Calculations on Sc3MnRh4 [R-3m] with DFT (r2SCAN) yield a saturation magnetization of 0.42 T and a DOS spin polarization at EF of 23 %.
With DFT (r2SCAN), we obtain for Fe4Nb3B7 [No. 63] a saturation magnetization of 0.51 T and a DOS spin polarization at EF of 2 %.
Calculations on Pd2Ba8As [No. 2] with r2SCAN+rVV10 yield a saturation magnetization of 0.015 T and a DOS spin polarization at EF of 18 %.
Calculations on V2CrMn [F-43m] with DFT (r2SCAN) yield a saturation magnetization of 0.083 T and a DOS spin polarization at EF of -34 %.
With r2SCAN+U, we obtain for Cr2Y2O7 [No. 88] a saturation magnetization of 0.38 T.
With DFT (r2SCAN), we obtain for Mg2O2F5 [No. 65] a saturation magnetization of 0.12 T.
With DFT (r2SCAN), we obtain for Sn3NiLa4 [No. 25] a saturation magnetization of 0.001 T and a DOS spin polarization at EF of 10 %.
With DFT (r2SCAN), we obtain for Ag2Sr3Ba2 [No. 12] a saturation magnetization of 0.018 T and a DOS spin polarization at EF of -20 %.
With DFT (r2SCAN), we obtain for Zn2Ni9Fe [No. 123] a saturation magnetization of 0.70 T and a DOS spin polarization at EF of -44 %.
Calculations on RuCdAc2O6 [No. 14] with DFT (r2SCAN) yield a saturation magnetization of 0.16 T.
With DFT (r2SCAN), we obtain for cubic double perovskite barium magnesium rhenium oxide a saturation magnetization of 0.088 T and a DOS spin polarization at EF of 100 %. As measured, Ba2MgReO6 (Fm-3m) has a saturation moment per atom of 0.0307 μB (2 K, magnetometry at 7 T along the easy [110] axis).
With r2SCAN+rVV10, we obtain for C4H13N3NiO6V2 [No. 2] a saturation magnetization of 0.086 T.
Calculations on Sn2Sc6O [No. 164] with DFT (r2SCAN) yield a saturation magnetization of 0.32 T and a DOS spin polarization at EF of -1 %.
With r2SCAN+U, we obtain for Pu7PBr12 [No. 148] a saturation magnetization of 0.69 T and a DOS spin polarization at EF of 100 %.
With r2SCAN+U, we obtain for Mo2O5 (molybdenum pentoxide) [No. 82] a saturation magnetization of 0.049 T.
Calculations on RhNiCo2 [No. 119] with DFT (r2SCAN) yield a saturation magnetization of 1.40 T and a DOS spin polarization at EF of -59 %.
With DFT (r2SCAN), we obtain for CeCuAs2 [P4/nmm] a saturation magnetization of 0.11 T and a DOS spin polarization at EF of 78 %.
With DFT (r2SCAN), we obtain for Fe9Nb2Hf [No. 166] a saturation magnetization of 1.33 T and a DOS spin polarization at EF of 14 %.
With DFT (r2SCAN), we obtain for EuMo6S8 [R-3] a saturation magnetization of 0.25 T and a DOS spin polarization at EF of 32 %.
Calculations on Hf3CoAl3Si2 [P-62m] with DFT (r2SCAN) yield a saturation magnetization of 0.11 T and a DOS spin polarization at EF of 1 %.
Calculations on Mn4TaSc [No. 160] with DFT (r2SCAN) yield a saturation magnetization of 0.54 T and a DOS spin polarization at EF of 56 %.
With DFT (r2SCAN), we obtain for CoCr2Ge [No. 216] a saturation magnetization of 0.24 T and a DOS spin polarization at EF of 88 %.
Calculations on AmCuOSe [No. 129] with DFT (r2SCAN) yield a saturation magnetization of 1.02 T and a DOS spin polarization at EF of 100 %.
With DFT (r2SCAN), we obtain for HfCoNiIn [F-43m] a saturation magnetization of 0.37 T and a DOS spin polarization at EF of 48 %.